[DFT (PBE)] CsCl-type ruthenium monosilicide (Pm-3m, no. 221): shear modulus (Hill average) = 103.8 GPa, Young's modulus (Hill average) = 273.9 GPa, elastic constant C11 = 496.5 GPa, elastic constant C12 = 132.2 GPa, elastic constant C44 = 69.87 GPa, Poisson's ratio (Hill average) = 0.320
[DFT-LDA] PbPdAu2O4 (I-4m2, no. 119): density of states within about 0.2 eV of the Fermi level = 0.362 states/eV per atom
[r2SCAN meta-GGA] Sr6CN2Se (P4/mmm): calculated band gap = 0.34 eV
[DFT (PBEsol)] TiMg2SiO6 (R3, no. 146), -2.4% uniaxial strain along [0001]: hole mass (harmonic mean over directions) = 1.443 m_e, energy relative to the unstrained cell = 4.772 meV/atom, uniaxial stress, positive in tension = -6.374 GPa
[DFT (PBE)] Ga16Ni6PtTi6 (Fm-3m, no. 225): magnetic moment = 0.00 μB/atom
[r2SCAN+rVV10] wurtzite aluminum monophosphide (P6_3mc, no. 186): volume = 20.5 Å³/atom
[DFT (PBE)] MoTiCrN3 (P3m1, no. 156) (remark: doubtful): volume = 9.3 Å³/atom
[PET-OMat-S (machine-learned potential)] MnNiSSe (R3m, no. 160): bulk modulus = 80 GPa
[DFT (PBE)] AlFeBi2O6 (R3, no. 146), +2.4% biaxial strain in the (11-20) plane: magnetic moment = 0.50 μB/atom
[SevenNet-0 (machine-learned potential)] W3ZrHf4C8 (Cm, no. 8): volume = 11.8 Å³/atom
[DFT (PBEsol)] ReTaSi (Ima2, no. 46), +1.5% biaxial strain in the (100) plane: density of states within about 0.4 eV of the Fermi level = 0.490 states/eV per atom, energy relative to the unstrained cell = 6.664 meV/atom, mean in-plane stress, positive in tension = 4.626 GPa
[r2SCAN meta-GGA] strontium titanium trioxide (P6_3/mmc, no. 194), +2% uniaxial strain along [1-100]: electron effective mass = 0.71 m_e [measured: SrTiO3 (Pm-3m): electron mass = 1.5 mₑ (a cyclotron mass, at a low temperature, by quantum oscillations, on electron-doped single crystals)]
[HSE06 hybrid DFT] Sn3Sr2BaO9 (P4/mmm, no. 123): calculated smallest direct gap = 3.571 eV
[DFT-LDA] Y5GaN6 (P-6m2): formation energy = -1.62 eV/atom
[DFT (PBEsol)] TiAl2SrO6 (I-42m, no. 121): formation energy = -2.90 eV/atom
[HSE06 hybrid DFT] MoNbO5 (Amm2, no. 38): largest spin moment on one atom = 0.388 μB